Q: What does HSE06 give for Hf<sub>4</sub>AuC<sub>2</sub>N (R-3m)?
A: The computed energy gap is 0.00 eV.

Q: What does DD-r2SCANH with spin-orbit coupling give for Cu<sub>2</sub>Al<sub>2</sub>Te<sub>3</sub>Se (C2)?
A: The computed energy gap is 2.04 eV.

Task: estimate the HSE06 result for TlSc<sub>3</sub>N<sub>2</sub> (P6<sub>3</sub>/mmc).
Answer: computed energy gap 0.00 eV

Q: What does an optimally tuned hybrid with spin-orbit coupling give for Ba<sub>2</sub>ZnO<sub>3</sub> (C2/c)?
A: The computed energy gap is 5.05 eV.

Q: What does DD-r2SCANH with spin-orbit coupling give for Na<sub>3</sub>GaS<sub>3</sub> (P2<sub>1</sub>/c)?
A: The computed energy gap is 5.17 eV.

Task: estimate the HSE06 result for Ag<sub>3</sub>BiTe<sub>3</sub> (R-3).
Answer: computed energy gap 1.27 eV

Task: estimate the r2SCAN0 result for MgZrF6 (Fm-3m).
Answer: computed energy gap 10.57 eV

Task: estimate the r2SCANh result for Cu<sub>16</sub>Zn<sub>8</sub>Sn<sub>7</sub>WS<sub>32</sub> (Cm).
Answer: computed energy gap 0.95 eV

Q: What does r²SCAN give for YAlTeO<sub>6</sub> (P-31c)?
A: The computed energy gap is 4.48 eV.

Q: What does r2SCAN+rVV10 give for K<sub>2</sub>BaNb<sub>2</sub>O<sub>7</sub> (I4/mmm)?
A: The computed energy gap is 1.89 eV.

Task: estimate the PBEsol result for Ni<sub>31</sub>Si<sub>12</sub> (P321).
Answer: computed energy gap 0.00 eV

Q: What does an optimally tuned hybrid with spin-orbit coupling give for KNa3WO5 (C2/m)?
A: The computed energy gap is 6.74 eV.

Q: What does r²SCAN give for NiAuIn (P6<sub>3</sub>/mmc)?
A: The computed energy gap is 0.00 eV.

Task: estimate the HSE06 result for Gd<sub>3</sub>InO<sub>6</sub> (Ia-3).
Answer: computed energy gap 3.65 eV

Q: What does HSE06 give for Bi<sub>2</sub>WO<sub>6</sub> (Aea2)?
A: The computed energy gap is 3.26 eV.

Task: estimate the r2SCANh result for tephroite (Mn<sub>2</sub>SiO<sub>4</sub>).
Answer: computed energy gap 3.41 eV

Task: estimate the HSE06 result for BaSiTeO<sub>6</sub> (P312).
Answer: computed energy gap 5.44 eV

Q: What does HSE06 give for SrGaAsO (P6<sub>3</sub>mc)?
A: The computed energy gap is 2.15 eV.

Q: What does G0W0 with spin-orbit coupling give for ZnBe<sub>2</sub>Se<sub>3</sub> (Fdd2)?
A: The computed energy gap is 4.02 eV.

Task: estimate the r²SCAN result for V<sub>4</sub>Ga<sub>2</sub>N (I4<sub>1</sub>/amd).
Answer: computed energy gap 0.00 eV

Q: What does DD-r2SCANH with spin-orbit coupling give for zinc blende Ge<sub>0.5</sub>Si<sub>0.5</sub>?
A: The computed energy gap is 1.02 eV.
In the lab, Ge0.5Si0.5 (alloy, amorphous) shows an optical gap of 1.45 eV (film, hydrogenated a-Si,Ge:H, about 50 at.% Ge, glow discharge, Tauc plot).

Task: estimate the HSE06 result for CaCrO<sub>3</sub> (Pnma).
Answer: computed energy gap 2.08 eV

Task: estimate the r²SCAN result for Pt<sub>5</sub>In (Cmmm).
Answer: computed energy gap 0.00 eV

Task: estimate the HSE06 result for Cs<sub>2</sub>Sn<sub>3</sub>I<sub>8</sub> (C2/m).
Answer: computed energy gap 2.86 eV

Q: What does HSE06 give for LaSiTe<sub>3</sub> (R-3)?
A: The computed energy gap is 1.67 eV.

Q: What does HSE06 give for AgMgF3 (R-3c)?
A: The computed energy gap is 4.28 eV.

Q: What does DD-r2SCANH with spin-orbit coupling give for AgZn2InS4 (I-4)?
A: The computed energy gap is 2.49 eV.
Experimentally, Ag0.5In0.5ZnS2 (alloy) has an optical gap of 1.95 eV (solid solution of ZnS and AgInS2).

Task: estimate the r2SCAN+rVV10 result for Pt<sub>2</sub>CdSb (Pbcm).
Answer: computed energy gap 0.00 eV

Task: estimate the DD-r2SCANH with spin-orbit coupling result for Sb<sub>2</sub>Si<sub>3</sub>O<sub>9</sub> (P6<sub>3</sub>/m).
Answer: computed energy gap 7.02 eV

Task: estimate the HSE06 result for SiO<sub>2</sub> (Fd-3m).
Answer: computed energy gap 7.16 eV
In experiments on SiO2 (quartz, P3121), the band gap is 9.0 eV (approximate).

Q: What does GW (G₀W₀@r2SCAN) give for Sr<sub>2</sub>Sb<sub>2</sub>O<sub>7</sub> (Imma) (start: r²SCAN)?
A: The computed energy gap is 4.05 eV.
Measurements on Sr2Sb2O7 (Imma) find a band gap of 3.86 eV (powder, UV-vis diffuse reflectance).

Q: What does r²SCAN give for Na3Ca2BiO6 (Fddd)?
A: The computed energy gap is 2.30 eV.